First-principles data

Calculations on AgNiP (P4/nmm, no. 129) with PET-OMat-S (machine-learned potential) yield an average volume per atom of 15 Å³/atom.

In experiments on CaCl2 (Pnnm), the volume is 28.09 Å³/atom (diffraction). With LDA, we obtain for CaCl2 (P42/mnm, no. 136) an average volume per atom of 26 Å³/atom.

Calculations on NaBa4CuC2O10 (I-42m, no. 121) (at 12 GPa) with LDA yield an average volume per atom of 12 Å³/atom.

Calculations on BaTa2O6 (P-31m) with r2SCAN yield an average volume per atom of 16 Å³/atom.

When CuInS2 (I-42d) is measured, the volume is 21.20 Å³/atom (diffraction). Calculations on CuInS2 (Pmn21, no. 31) with r2SCAN+D3(BJ)-ATM yield an average volume per atom of 21 Å³/atom.

With PBEsol, we obtain for SnGe3O4 (R3) an average volume per atom of 15 Å³/atom.

With LDA, we obtain for In3GaSe2S2 (Cm, no. 8) (at 3 GPa) an average volume per atom of 21 Å³/atom.

With PBEsol, we obtain for Zn2GaAl (C2/m, no. 12) an average volume per atom of 15 Å³/atom.

Calculations on YLaNi4Ga2 (P-6m2, no. 187) with HISS+SOC yield an average volume per atom of 17 Å³/atom.

With r2SCAN+SOC, we obtain for TiTaAlC (P-3m1, no. 164) an average volume per atom of 14 Å³/atom.

Calculations on InAlBSb3 (Pmn21, no. 31) with r2SCAN yield an average volume per atom of 27 Å³/atom.

Calculations on MgCN2 (R-3m, no. 166) ((11-20) in-plane biaxial strain of -1%) with PBEsol yield an average volume per atom of 11 Å³/atom.

With LDA, we obtain for ScCu4Cd (F-43m) (-1.2% biaxial strain in the (110) plane) an average volume per atom of 13 Å³/atom.

With r2SCAN, we obtain for Cd4AsPAt2 (I-4, no. 82) an average volume per atom of 34 Å³/atom.

With r2SCAN, we obtain for FeRhCoSi (F-43m, no. 216) (under uniaxial strain of +2% in the [001] direction) an average volume per atom of 12 Å³/atom.

With Stillinger-Weber (force field), we obtain for CdHg2Zn2Se5 (R3m, no. 160) ((0001) in-plane biaxial strain of +1.2%) an average volume per atom of 26 Å³/atom.